GW (G0W0 from r²SCAN) predicts that hexagonal CaZrSe2 (P63/mmc) has a theoretical min. direct gap of 1.050 eV. PET-OMat-S (machine-learned potential) predicts that LiRh2Mg (Fm-3m) has a mean atomic volume of 14 A^3/atom. PBEsol gives Sc2ZrGa (P4/mmm) a mean atomic volume of 21 A^3/atom. PBEsol gives tetragonal AlB4N5 (I-4m2) (-2.25% biaxial strain in the (001) plane) a strain energy of 15.96 meV per atom and a mean biaxial stress (tension positive) of -17.65 GPa. PET-OMAD-S (machine-learned potential) gives orthorhombic Nb5Pb (Cmmm) a K_0 of 151 GPa. PET-OMat-S (machine-learned potential) predicts that hexagonal indium(III) nitride (-1.5% uniaxial strain along [1-100]) has a mean atomic volume of 16 A^3/atom. When unstrained InN (P63mc) is measured, the volume is 15.39 Å³/atom (diffraction). SG4 predicts that beta-platinum(IV) oxide has a lowest optical phonon frequency at Γ (imaginary shown as negative) of 178.4 1/cm. PBEsol predicts that ceria (cerium dioxide) has a lowest optical phonon frequency at Γ (imaginary shown as negative) of 278.8 1/cm, an isotropic average of the lattice thermal conductivity tensor at 300 K of 15.45 W/m·K and a direction-averaged lattice contribution to the thermal conductivity at 300 K with every element isotopically pure of 15.48 W/m·K. As measured, it has a thermal conductivity of 11.5 W/(m K) (ceramic, 310.9 K, bulk density 6.20 g/cm3).